First-principles data

Formula, Symmetry, Method, Formation enthalpy [eV/atom], expt.
Mg3SrSiN4, No. 88, r2SCAN, -1.17, -
ureyite (CrNaSi2O6), -, vdW-DF2, -2.69, -
EuLiPSe4, No. 40, rVV10, -0.88, -
In2Ag2GeSe6, No. 9, r2SCAN0, -0.57, -
defect chalcopyrite cadmium thiogallate, -, revPBE+D3, -0.73, -
In2BP3O12, No. 176, r2SCAN+rVV10, -2.35, -
CoSc2, No. 140, "MACE-MPA-0 (a learned potential that was trained on PBE), at its own relaxed structure and not DFT's", -0.26, "formation enthalpy = -80.09 kJ/mol (powder, direct synthesis calorimetry)"
Rh2FeSn, I4/mmm, PBEsol, -0.27, -